Simulation summary

WSSe [P-3m1, trigonal], +1.5% shear deformation between [1-100] and [11-20] by DFT-LDA → theoretical E_gap 0.7 eV; vs measured: WSSe (P3m1): optical gap = 1.9 eV (film, 1 layer, 0 K, photoluminescence)
CuSbPBr [P3m1, trigonal] by PBE+D3(BJ) (remark: doubtful: the gap is so narrow that the bands may be crossed or inverted) → theoretical E_gap 0.1 eV
NaMoS3 [Pm-3m], at 1.5 GPa by DFT (PBE) → theoretical E_gap 0.0 eV
Ti4GeC3 [P-43m] by DFT (PBEsol) → theoretical E_gap 0.0 eV
LiBSe2 [Cm], at 15 GPa by PBE0 → theoretical E_gap 0.0 eV
In3GaS4 [Pm, monoclinic], in the In3GaSe4 lattice by DFT-LDA → theoretical E_gap 0.3 eV
SnBi2Sb2Te7 [P3m1, trigonal] by HSE06@PBE (remark: doubtful: the step to a band edge, which was taken from another method's bands, may not hold here) → theoretical E_gap 0.3 eV
zinc-blende gallium nitride, uniaxially strained by +1.5% along [111] by GW (G0W0 from PBE) → theoretical E_gap 2.5 eV; vs measured: unstrained GaN (F-43m): band gap = 3.28 eV
InGaSe2 [Pm, monoclinic] by GW (G0W0 from PBE) → theoretical E_gap 1.1 eV
MgZnO2 [R-3m, rhombohedral], uniaxially strained by -2% along [0001] by HSE06@PBE → theoretical E_gap 4.6 eV; vs measured: MgZnO2 (alloy, P63mc): band gap = 4.5 eV (film)
TiO2-II [Pbcn], +0.5% uniaxial strain along [001] by DFT-LDA → theoretical E_gap 2.6 eV; vs measured: TiO2 (Pbcn): band gap = 3.18 eV (powder, nanostructure, valence-loss EELS and UV-VIS diffuse reflectance)
Na3CuI4 [R-3m, rhombohedral], P = 2 GPa by HSEsol → theoretical E_gap 3.4 eV
SnSi2 [P-3m1, trigonal] by LAK → theoretical E_gap 0.0 eV
orthorhombic tridymite (silica) [C222_1, orthorhombic], uniaxially strained by -0.5% along [100] by PBE0@PBE → theoretical E_gap 8.1 eV; vs measured: unstrained SiO2 (quartz, P3121): band gap = 9.0 eV (approximate)
Sc2O2S [P63/mmc], +1.5% uniaxial strain along [1-100], other dimensions held by DFT (PBE) → theoretical E_gap 1.9 eV
TiWTaC3 [P3m1, trigonal], under biaxial strain of -1.5% in the (0001) plane, other dimensions fixed by DFT (PBEsol) → theoretical E_gap 0.0 eV
MgCdTe2 [P3m1, trigonal], uniaxially strained by +1.5% along [11-20] by PBE0@PBE → theoretical E_gap 2.9 eV
MoVS2Te2 [P3m1, trigonal], uniaxially strained by +1.5% along [1-100] by HSE06 hybrid DFT → theoretical E_gap 0.0 eV
In2GaAlS6 [P-6m2, hexagonal] by HSE06@PBE → theoretical E_gap 1.3 eV
indium sulfide [R-3c, rhombohedral], under biaxial strain of +3% in the (11-20) plane, other dimensions fixed by HSE06@PBE (remark: doubtful: the step to a band edge, which was taken from another method's bands, may not hold here) → theoretical E_gap 1.0 eV; vs measured: unstrained In2S3 (β, I41/amd): band gap = 2.1 eV (indirect)
GeSi5 [P3m1, trigonal], under biaxial strain of +2% in the (0001) plane, other dimensions fixed by HSE06@PBE → theoretical E_gap 0.9 eV
WTa3STe7 [Pm] by rev-vdW-DF2 → theoretical E_gap 0.0 eV
WMoSe4, sheet by GLLB-SC → theoretical E_gap 2.1 eV
HfSnO4 [Cmmm, orthorhombic], (010) plane strained biaxially by +1.6% by GW (G0W0 from PBE) → theoretical E_gap 3.7 eV
LuCuNBr [P3m1, trigonal] by r2SCAN meta-GGA → theoretical E_gap 2.2 eV
In2GaAlN4 [I-4, tetragonal] by DFT (PBE) → theoretical E_gap 0.9 eV
Al4P3As [Pm, monoclinic] by DFT (PBEsol) → theoretical E_gap 1.3 eV
LiBiSbCl [R3m], at 1 GPa by DFT (PBE) → theoretical E_gap 0.8 eV
W3TaS4Se4 [P-6m2, hexagonal], in the W3VS4Se4 lattice by DFT (PBE) → theoretical E_gap 0.0 eV
Ge3Si [P-3m1, trigonal] by HSE06 hybrid DFT → theoretical E_gap 0.8 eV
SnGeSe2 [Pmc2_1, orthorhombic] by rev-vdW-DF2 → theoretical E_gap 0.6 eV
ScGaN2 [R-3m, rhombohedral] by HSEsol+SOC → theoretical E_gap 2.6 eV